Simulation summary

- SiO$_2$ [Ibam]: r²SCAN (remark: without LO-TO splitting) top optical phonon 1230 cm⁻¹ [measured: SiO2 (P42/mnm): highest zone-centre phonon = 966.2 cm⁻¹ (Raman)]
- Al$_2$IrPt [I$\bar{4}$m2]: SevenNet-l3i5 (machine-learned potential) lowest optical phonon at the zone centre (negative if imaginary) 60.68 cm⁻¹
- TiMoS2Se2 [P-6m2]: rVV10 lowest optical phonon at the zone centre (negative if imaginary) 26.51 cm⁻¹
- AgAuCuSbSe4 [I-4]: r²SCAN+D4 volume 25 Å³ per atom
- RuPdCaSi$_2$ [I$\bar{4}$m2]: r²SCAN energy of formation -0.8 eV per atom
- Ti4LiCu [Cmmm], on the lattice of Zr4LiCu: PBEsol lowest optical phonon at the zone centre (negative if imaginary) 26.83 cm⁻¹
- AlRuBiLaO$_6$ [R3]: WC volume 12 Å³ per atom
- TaCo2B4 [Immm]: PET-OMat-S (machine-learned potential) energy of formation -0.5 eV per atom
- diamond (C), uniaxially strained by -1.5% along [110]: PBEsol+D3 calculated band gap 4.3 eV [measured: unstrained C (diamond, Fd-3m): band gap = 5.5 eV]
- PbCaSr$_2$Te$_4$ [P2/m], uniaxially strained by +1% along [001]: PBEsol static permittivity 17
- Sb$_3$GaPAs$_3$ [R3m], lattice parameters set to In$_3$GaPAs$_3$ values: LDA density of states within about 0.2 eV of the Fermi level 0.383 states/eV per atom
- V$_3$HfP$_2$ [I4mm], under biaxial strain of +0.75% in the (110) plane: r²SCAN (remark: without LO-TO splitting) top optical phonon 415 cm⁻¹